Within r2SCAN+D4, Ga2ZnSe3S (Cm, no. 8) is found to have a mixing energy relative to ZnGa2Se4 and ZnGa2S4 in the I-42m structure of 4.506 meV atom⁻¹.
Within HSE06, β-cuprous mercuric iodide (I-42m, no. 121) is found to have a calculated bandgap of 1.9 eV. Measurements on Cu2HgI4 (I-42m) find a band gap of 1.96 eV (film, optical measurement).
MgS (magnesium sulphide) (P4_2/mnm, no. 136) was studied in PET-OMat-S (machine-learned potential), where its lowest zone-center optical phonon frequency (negative if imaginary) equals 44.62 cm-1.
SrC2 (C2/m) (on the lattice of CaC2) was studied in DD-r2SCANH, where its calculated E_g (direct) equals 4.193 eV.
Within r2SCAN+D3(BJ), As2Se3 (arsenic(III) selenide) (P-3m1, no. 164) is found to have a lowest zone-center optical phonon frequency (negative if imaginary) of 43.79 cm-1.
AlCoMoNi (Pmmm) was studied in WC, where its net magnetization equals 0.3 μB per atom.
Ga2BP3 (P3m1, no. 156) (-2.25% biaxial strain in (0001), no Poisson relaxation) was studied in MS2, where its E(ε) − E(0) equals 14.39 meV atom⁻¹ and its mean in-plane stress σ_∥ (positive = tensile) equals -6.020 GPa.
Within HSE06, Zn4CuNi2 (I4/mmm, no. 139) is found to have a mean atomic volume of 14 Å3/atom.
Within r²SCAN, SbB3O6 (C2, no. 5) is found to have an isotropic aggregate V_S of 3.281 km s⁻¹ and a θ_D^el of 486.0 K.
SrBaH3Br (C2/m, no. 12) was studied in RPA@r2SCAN, where its formation energy equals -1.2 eV atom⁻¹.
Within HSE12s, L12 TiIr3 (Pm-3m) is found to have a density of electronic states g(E) within roughly 0.2 eV on either side of the Fermi level of 0.485 states/eV per atom and an average band velocity magnitude at E_F of 5.684 10⁵ m/s.
Within WC, B2 AgLa is found to have a calculated bandgap of 0.0 eV. When AgLa (Pm-3m) is measured, the band gap is 0 eV (a metal, no gap).